compound; expt.; functional; remark; top optical phonon [cm⁻¹]
wurtzite LiI; LiI (Fm-3m): highest zone-centre phonon = 144 cm⁻¹ (film, far-infrared transmission); DFT-PBE; without LO-TO splitting; 289